| Formula | Space group | System | measured | Method | Remark | Result |
|---|---|---|---|---|---|---|
| Co2PdPtNi2 | P3m1 | +1.6% uniaxial deformation along [0001] | - | SevenNet-0 (machine-learned potential) | - | average volume per atom 13 Å^3/atom |
| CdPbO2 | - | atomically thin sheet, ε_biax = -1% in plane | - | PBEsol | doubtful | EA 2.5 eV |
| rutile magnesium fluoride | - | (001) biaxial strain, ε = +0.8% | unstrained MgF2 (rutile, P42/mnm): highest zone-centre phonon 511.2 cm⁻¹ (single crystal, 300 K, Raman spectroscopy) | PBE | without LO-TO splitting | highest Γ-point phonon frequency 483 cm-1 |
| Pb3Cd2Se5 | C2/m | - | - | HSE06@PBE | - | calculated band gap Eg 0.9 eV |
| Ga5AlN5P | P3m1 | +3% biaxial strain in the (0001) plane | - | PBE+D3 | - | electronic density of states near the Fermi level (within about 0.4 eV) 0.040 states/eV per atom; energy difference ΔE with respect to the unstrained lattice 21.92 meV/atom; mean in-plane stress (negative in compression) 8.650 GPa |
| Mn3CuN (manganese copper nitride) | P-4m2 | - | - | PBE | - | magnetic moment 0.0 μB/atom |
| C15 ZrZn2 | - | at p = 2.5 GPa | - | LDA | - | electronic density of states near the Fermi level (within about 0.2 eV) 1.214 states/eV per atom |
| MgZnO2 | Pmc21 | - | - | PBE | - | volumetric mass density 4.123 g/cc; average nearest-neighbor distance 1.988 Å |